Calculated properties

formula  symmetry  case  method  remark  calculated E_g (direct) [eV]  lab value
MgS₂Zn  R3m  -  DFT-HSE06  -  3.666  -
Ga₂O₃  R3̄  -  r²SCAN+D3(BJ)-ATM  -  3.814  Ga2O3 (β, C2/m): smallest direct gap = 4.9 eV (ARPES)
CuAlSTe  Cc  +3% biaxial strain in the (001) plane, other dimensions held  CAM-B3LYP+SOC  -  4.824  -
Y2HfZrN2O4  C2  -  DD-RSH-CAM+SOC  -  4.824  -
Al2GaAs3  R3  -  DFT-PBEsol  -  1.028  -
BeMg₃Se₂Te₂  R3m  -  DFT-PBEsol  -  1.564  -
GaInN₂  P3m1  -1% uniaxial strain along [0001]  rSCAN  -  0.746  In0.5Ga0.5N (alloy, wurtzite, P63mc): band gap = 1.75 eV (film, 295 K, optical absorption)
Ca₃La₄O₉  R32  -  DFT-HSE06  -  4.827  -
As₄CaMg₅  P3̄m1  -1.5% biaxial strain in the (10-10) plane  r²SCAN+rVV10  -  1.938  -
NaRbS₂Zn  C2/c  -  RS-DDH+SOC  -  4.241  -
AgAl₃As₂Te₂  P4̄m2  -1.6% biaxial strain in the (100) plane  DD-RSH-CAM  -  1.624  -
GaN₂Sc  P4/nmm  -  RS-DDH  -  1.349  -
As₂Ga₆PSb₃  P3m1  on the lattice of In6PAs2Sb3  HISS+SOC  doubtful: the gap is so narrow that the bands may be crossed or inverted  0.024  -
NaAgF6  R-3  +2% uniaxial strain along [1-100], other dimensions held  GW (G0W0 from HSE06)  -  6.124  -
Cs₂H₄Mg  I4/mmm  -  DD-RSH-CAM  -  5.493  -
Al₃As₂InP₂  Cmm2  -  r²SCANh  -  2.125  -
Al₂GeS  I4̄2d  -1% biaxial strain in the (110) plane  AM05  -  1.409  -
Hg₂MgTe₄Zn  P3m1  +3.38% shear strain between [11-20] and [0001]  evGW0@r²SCAN  -  0.878  -
S₃TeW₂  P3m1  -2% uniaxial strain along [11-20]  HSE06+D3(BJ)  -  1.515  -
Cd₄MgS₂Se₃  Imm2  -  DFT-PBEsol  -  0.941  -
HgSe₄TeZn₄  Imm2  -  DFT-HSE06  -  1.183  -
MgPb3Se3Te  R3m  on the lattice of CdPb3Se3Te  mBEEF  -  2.078  -
α-O₂Pt  P6₃mc  -1% biaxial strain in the (0001) plane  HSE06+D3(BJ)  -  3.574  -
H₆PdRb₂  Fm3̄m  +1.6% uniaxial strain along [110], other dimensions held  M05-2X  -  6.704  -
CsClF6  R-3m  -  PBEsol+D3(BJ)  -  3.130  -
BaY2O4  Fd-3m  +2.25% biaxial strain in the (110) plane, other dimensions held  vdW-DF-cx  -  3.643  -
CsH₂I₄K  I422  on the lattice of CsRbH2I4  vdW-DF-cx  -  4.058  -
Be₂N₃P  Cmc2₁  at 10 GPa  DD-RSH-CAM  -  7.565  -
O₃TiZn  P1̄  +2% biaxial strain in the (001) plane, other dimensions held  DFT-HSE06  -  4.991  unstrained O3TiZn (R-3): band gap = 3.06 eV
cubic Hf₃N₄  I4̄3d  -3% uniaxial strain along [110]  DFT-PBEsol  -  0.937  unstrained Hf3N4 (I-43d): band gap = 1.8 eV (at an unstated temperature, by x-ray absorption and emission)
CdSiBr6  R-3  -  DFT (LDA)  -  1.081  -
Pb₅SSe₂Te₂  R3̄m  -  SOGGA11-X  -  2.202  -